NiMgTe$_4$ [P2$_1$/c] by rSCAN -> density of states within about 0.4 eV of the Fermi level 0.477 states/eV per atom
Ga$_3$In$_2$P$_5$ [C2] by DFT-r2SCAN -> mean electron mass 0.11 electron masses
AlNbC2 [P-6m2] by DFT-PBE -> volume 12 Å³ per atom
β-Ga$_2$O$_3$ [C2/m], +3% uniaxial strain parallel to [100] by DFT-PBEsol -> volume 11 Å³ per atom [experimental value: unstrained Ga2O3 (C2/m): volume = 10.44 Å³/atom (273 K, diffraction)]
YLuSi2O7 [C2] by PBE0@PBE -> calculated band gap 7.4 eV
MnP-type ZrTe, +0.5% uniaxial strain parallel to [100] by DFT-PBE -> density of states within about 0.2 eV of the Fermi level 0.403 states/eV per atom, energy relative to the unstrained cell 0.070 meV/atom, uniaxial stress, positive in tension 0.304 GPa
Bi$_3$Eu [P4/mmm], biaxially strained by -1.5% in the (001) plane by WC -> density of states within about 0.4 eV of the Fermi level 1.120 states/eV per atom, largest spin moment on one atom 6.744 μB
HfTaN [P4/nmm] by DFT-PBE -> elastic constant C33 274.4 GPa, elastic constant C44 52.95 GPa, Poisson's ratio (Hill average) 0.332, longitudinal speed of sound in a polycrystal 4.698 km/s, transverse speed of sound in a polycrystal 2.355 km/s, elastic Debye temperature 321.6 K
Cr$_6$BiSbO$_{12}$ [F-43m] by PBE+U -> lattice constant a 9.950 Å
1T-TiSe$_2$, biaxially strained by -1% in the (0001) plane by PBE+D3(BJ) -> calculated band gap 0.0 eV [experimental value: unstrained TiSe2 (P-3m1): band gap = 0.07 eV]
MgH$_2$ [Fm-3m] by WC -> volume 9 Å³ per atom [experimental value: MgH2 (P42/mnm): volume = 10.27 Å³/atom (diffraction)]
Ge$_4$SSe$_3$ [Pm], -1.5% uniaxial strain parallel to [010] by rev-vdW-DF2 -> volume 23 Å³ per atom
BiIn$_2$Ag$_2$ [Cm] by DFT-PBEsol -> density of states within about 0.2 eV of the Fermi level 0.377 states/eV per atom
Ga$_5$P$_2$As$_2$Sb [Imm2] by DFT-r2SCAN -> hole mass (harmonic mean over directions) 0.150 m_e
HfTi2NbN4 [P2/m] by DFT-PBE -> lattice constant a 5.352 Å, lattice constant b 3.088 Å, lattice constant c 5.365 Å, density 8.400 g/cm³, mean distance to the nearest neighbour 2.168 Å, β of the conventional cell 109.4 °
SiGe$_7$ [P3m1], -4.5% uniaxial strain parallel to [0001] by GFN1-xTB (tight binding) -> lowest optical phonon at the zone centre (negative if imaginary) 40.38 cm⁻¹
TiZr$_3$C$_4$ [Pm-3m] by PET-OMat-S (machine-learned potential) -> energy of formation -0.8 eV per atom
Al$_3$GaP$_2$As$_2$ [Pm], biaxially strained by +1% in the (001) plane by LDA+SOC -> calculated smallest direct gap 1.358 eV
VTa$_2$C$_3$ [P-6] by PET-OMat-S (machine-learned potential) -> shear modulus (Hill average) 89.02 GPa, Young's modulus (Hill average) 238.4 GPa, elastic constant C11 317.9 GPa, elastic constant C12 223.2 GPa, elastic constant C13 151.2 GPa, elastic constant C33 563.7 GPa
AlB2-type HfB$_2$ [P6/mmm] by DFT-r2SCAN (remark: doubtful) -> Poisson's ratio (Hill average) 0.132, longitudinal speed of sound in a polycrystal 7.324 km/s [experimental value: Poisson's ratio = 0.12 (polycrystal)]
Sn [Pm-3m] by DFT (LDA) -> volume 27 Å³ per atom [experimental value: Sn (I41/amd): volume = 27.05 Å³/atom (diffraction)]
TiF$_3$ [R-3c], using the InF$_3$ cell parameters by DFT-PBEsol -> density of states within about 0.4 eV of the Fermi level 0.536 states/eV per atom, spin polarisation near the Fermi level 93.02 %, largest spin moment on one atom 0.713 μB
Al$_2$TiHf$_3$C$_2$ [P3m1] by DFT-PBEsol -> volume 16 Å³ per atom
GaN, +1% uniaxial strain parallel to [11-20] by DFT-r2SCAN -> mean electronic relative permittivity 5.446, long-wavelength refractive index (mean over directions) 2.334 [experimental value: unstrained GaN (wurtzite, P63mc): electronic permittivity = 5.35 (high-frequency), refractive index = 2.4 (at 555 nm, 300 K)]
AlIn$_4$P$_5$ [R3m] by DFT-PBEsol -> calculated smallest direct gap 0.806 eV [experimental value: Al0.2In0.8P (P63mc): band gap = 1.8 eV (nanostructure, 300 K, broad cathodoluminescence peak assigned to the shell)]
WHf$_4$C$_5$ [R-3m], +1.6% uniaxial strain parallel to [0001] by DFT-PBEsol -> density of states within about 0.2 eV of the Fermi level 0.195 states/eV per atom, energy relative to the unstrained cell 4.122 meV/atom, uniaxial stress, positive in tension 7.206 GPa
SnSi$_5$ [Imm2], biaxially strained by -3% in the (001) plane by DFT-PBE -> calculated band gap 0.0 eV
Ge3Si [R3m], -1% biaxial strain in the (10-10) plane by PET-OMAD-S (machine-learned potential) -> energy relative to the unstrained cell 2.012 meV/atom, mean in-plane stress, positive in tension -1.492 GPa
ZnMg$_2$O$_3$ [Immm] by rigid-ion Morse (force field) -> volume 9 Å³ per atom
NbTaCN [R3m], biaxially strained by +1% in the (0001) plane by MACE-MPA-0 (machine-learned potential) -> energy relative to the unstrained cell 2.710 meV/atom, mean in-plane stress, positive in tension 3.805 GPa
Mg5Cd2O7 [I4/mmm], -3% biaxial strain in the (001) plane by DFT-PBE -> strain normal to the (001) plane 2.975 %
GaInAs$_2$ [Cm], +1.6% uniaxial strain parallel to [010] by PET-OMat-S+D3(BJ) (machine-learned potential) -> energy relative to the unstrained cell 1.640 meV/atom, uniaxial stress, positive in tension 1.260 GPa